DFT results

Ca2BiCl (space group #166) was studied in DFT (r2SCAN), where its electronic permittivity equals 6.64.

Within DFT (r2SCAN), CaPtSi (space group #14) is found to have a spin polarisation of the current, negative for the minority spin of 0.0 %, a lowest plasma frequency of any direction of 2.04 eV, a highest plasma frequency of any direction of 2.97 eV, a resistivity times mean free path of 37.3 10⁻¹⁶ Ω m², a resistivity times mean free path, along the best axis of 30.4 10⁻¹⁶ Ω m² and a resistivity times mean free path, along the worst axis of 60.8 10⁻¹⁶ Ω m².

Within r2SCAN+rVV10, KSbS2 (space group C2/c) is found to have a volume of 28.6 Å³ per atom.

Within DFT (r2SCAN), Cs2GeF6 (space group P-3m1) (remark: without LO-TO splitting) is found to have a highest zone-center phonon frequency of 597 cm⁻¹. As measured, Cs2GeF6 (Fm-3m) has a highest zone-centre phonon of 614 cm⁻¹ (powder, Raman).

Within r2SCAN, averaged at 300 K, scheelite CaWO4 is found to have a mean hole mass of 3.20 mₑ.

marcasite-type RuP2 was studied in DFT (r2SCAN), where its lattice thermal conductivity in its best direction at 300 K by the Boltzmann equation in r2SCAN equals 41.26 W/(m K), its free path beyond which half of the heat is carried at 300 K by the Boltzmann equation in r2SCAN equals 82.0 nm and its mean lattice thermal conductivity with one isotope of each element at 300 K by the Boltzmann equation in r2SCAN equals 43.63 W/(m K).

Ba2ScSbO6 (space group Fm-3m) was studied in QSGW with the vertex, where its band gap by QSGW with the vertex equals 6.69 eV and its least direct gap by QSGW with the vertex equals 6.69 eV. When Ba2ScSbO6 (Fm-3m) is measured, the band gap is 4.2 eV (powder, diffuse reflectance).

the (113) Pt4Si surface (space group #129) was studied in DFT (r2SCAN), where its surface energy equals 1.65 J/m².

Nb4FeGe (space group #124) was studied in DFT (r2SCAN), where its largest atomic moment equals 1.72 μB, its magnetisation equals 0.00 T, its size of the spin polarisation at Fermi level equals 0.0 % and its lead of parallel spins over the best other order equals -13 meV per magnetic atom.

Within r2SCAN+rVV10, trigonal K2GeF6 is found to have a calculated band gap of 7.31 eV.

Within DFT (r2SCAN), WH2 (space group Fm-3m) is found to have a shear modulus of 100 GPa and a Young's modulus of 265 GPa.

A15 Nb3Ga was studied in DFT (r2SCAN), where its net magnetic moment equals 0.00 μB per atom.

Mg2Zn3SeS4 (space group #119) was studied in AMSET (r2SCAN's bands fitted to HSE06's, with spin-orbit coupling), where its share of polar phonons in the pure crystal's scattering of holes at 300 K equals 82 %.

Within DFT (r2SCAN), TmPt2Si2 (space group #139) is found to have a density of 12.17 g/cm³, an energy above competing phases of 66 meV/atom and a states at Fermi level of 0.52 per eV per atom.

Within linear response in r2SCAN, BaPtIn3 (space group #107) is found to have an electron-phonon coupling λ in r2SCAN of 0.46.

Na2SnF6 (space group #136) was studied in r2SCAN+rVV10, where its volume equals 13.9 Å³ per atom.

Cs2KLuCl6 (space group #225) was studied in r2SCAN+rVV10, where its volume equals 33.0 Å³ per atom.

Within DFT (r2SCAN), PtHg (space group #166) is found to have a density of 18.16 g/cm³, an energy above competing phases of 153 meV/atom, a cohesive energy of 3.00 eV/atom and a states at Fermi level of 0.42 per eV per atom.

Within DFT (r2SCAN), MoH2 (space group #225) is found to have a density of 7.67 g/cm³, an energy above competing phases of 75 meV/atom, a cohesive energy of 3.36 eV/atom and a states at Fermi level of 0.38 per eV per atom.

Within r2SCAN+rVV10, zinc-blende ZnSe (space group #216) is found to have a net magnetic moment of 0.00 μB per atom.

Within r2SCAN+rVV10, KLuSe2 (space group #166) is found to have a density of 5.62 g/cm³, an energy above competing phases of -178 meV/atom and a cohesive energy of 4.71 eV/atom.

Within r2SCAN+rVV10, NaCl-type SnSb is found to have a volume of 28.4 Å³ per atom. When it is measured, the volume is 28.79 Å³/atom (diffraction).

wulfenite (PbMoO4) (space group #88) was studied in DFT (r2SCAN), where its density equals 6.79 g/cm³, its energy above competing phases equals -87 meV/atom and its cohesive energy equals 5.28 eV/atom. When it is measured, the density is 6.8 g/cm³ (wulfenite, specific gravity).

CaSnF6 (space group #225) was studied in DFT (r2SCAN), where its net magnetic moment equals 0.00 μB per atom.